DFT results

Q: What does TM give for Al2PtTi [No. 123]?
A: The volume per atom is 15.0 Å3/atom.

Task: estimate the BLYP result for FeSb2 [I4/mcm].
Answer: volume per atom 22.2 Å3/atom
Experimentally, FeSb2 (Pnnm) has a volume of 20.32 Å³/atom (diffraction).

Q: What does PBEsol give for AgBO2 [No. 122]?
A: The volume per atom is 9.1 Å3/atom.

Task: estimate the GFN1-xTB (tight binding) result for ordered Sn0.25Si0.375Ge0.375 [No. 6] (+1% [001] uniaxial strain).
Answer: volume per atom 25.2 Å3/atom